{"formula": "Ca2AgBiO4", "sg": "Pmc21", "xc": "DFT (PBE)", "volume [A^3/atom]": 15.0}
{"formula": "face-centered cubic gold", "xc": "PET-OMAD-S (machine-learned potential)", "volume [A^3/atom]": 16.9, "experimental value": "volume = 16.88 Å³/atom (293 K, diffraction)"}
{"formula": "MgAl3", "sg": "Cmmm", "xc": "PBE+D4", "volume [A^3/atom]": 17.3}
{"formula": "Ga2AlP3", "sg": "P3m1", "case": "+1% biaxial strain in the (0001) plane", "xc": "GFN1-xTB (tight binding)", "volume [A^3/atom]": 22.4}
{"formula": "TaNbC2", "sg": "P4/mmm", "xc": "DFT (PBEsol)", "volume [A^3/atom]": 11.0}
{"formula": "4H-zinc(II) selenide", "xc": "MACE-MPA-0 (machine-learned potential)", "volume [A^3/atom]": 23.8, "experimental value": "ZnSe (F-43m): volume = 22.76 Å³/atom (diffraction)"}
{"formula": "CdSnGa4O8", "sg": "F-43m", "xc": "DFT (PBEsol)", "volume [A^3/atom]": 11.9}
{"formula": "SnGa2O4", "sg": "Ama2", "xc": "SevenNet-l3i5 (machine-learned potential)", "volume [A^3/atom]": 15.7}
{"formula": "lithium fluoride (LiF)", "sg": "Fm-3m", "xc": "DFT (PBE)", "volume [A^3/atom]": 8.4, "experimental value": "volume = 8.17 Å³/atom (diffraction)"}
{"formula": "Zr2SiN3", "sg": "P-3m1", "xc": "rev-vdW-DF2", "volume [A^3/atom]": 10.7}
{"formula": "Zr2Ti3N5", "sg": "C2/m", "case": "+1% uniaxial strain along [001]", "xc": "r2SCAN meta-GGA", "volume [A^3/atom]": 10.7}
{"formula": "PbTi2SnS6", "sg": "P4/mmm", "xc": "DFT (PBE)", "volume [A^3/atom]": 21.5}
{"formula": "NiCo2Se4", "sg": "Fd-3m", "case": "-1% biaxial strain in the (001) plane", "xc": "DFT (PBEsol)", "volume [A^3/atom]": 16.2}
{"formula": "WPtS4", "sg": "P2/m", "case": "at 6 GPa", "xc": "DFT (PBEsol)", "volume [A^3/atom]": 16.6}
{"formula": "graphite (carbon)", "sg": "P63/mmc", "xc": "GFN1-xTB (tight binding)", "volume [A^3/atom]": 8.5, "experimental value": "volume = 8.82 Å³/atom (diffraction)"}
{"formula": "W3Mo2Si10", "sg": "C2/m", "case": "+3% uniaxial strain along [010]", "xc": "SevenNet-0 (machine-learned potential)", "volume [A^3/atom]": 13.8}
{"formula": "Zn7S4Se3", "sg": "R3m", "case": "+1.6% biaxial strain in the (0001) plane", "xc": "DFT (PBEsol)", "volume [A^3/atom]": 21.0}
{"formula": "Ti3VO8", "sg": "Cm", "case": "-2% biaxial strain in the (001) plane", "xc": "r2SCAN meta-GGA", "volume [A^3/atom]": 11.6}
{"formula": "paraelectric SBT", "sg": "I4/mmm", "case": "-3% biaxial strain in the (001) plane", "xc": "DFT (PBEsol)", "volume [A^3/atom]": 13.0, "experimental value": "unstrained SrBi2Ta2O9 (I4/mmm): volume = 13.85 Å³/atom (diffraction)"}
{"formula": "SrBaHf2O6", "sg": "P4/mmm", "case": "+1.6% biaxial strain in the (110) plane", "xc": "CHGNet 0.3.0 (machine-learned potential)", "volume [A^3/atom]": 14.8}
{"formula": "Rb2Ge2Cl3I3", "sg": "Pmmm", "xc": "rev-vdW-DF2", "volume [A^3/atom]": 35.9}
{"formula": "AlInMnNi", "sg": "P4/mmm", "case": "+1% biaxial strain in the (001) plane", "xc": "DFT (PBE)", "volume [A^3/atom]": 14.7}
{"formula": "BaSrTi2O6", "sg": "P4/mmm", "xc": "r2SCAN meta-GGA", "volume [A^3/atom]": 12.4}
{"formula": "Zn3SSeTe", "sg": "P3m1", "case": "+3% biaxial strain in the (11-20) plane", "xc": "Stillinger-Weber (force field)", "volume [A^3/atom]": 24.6}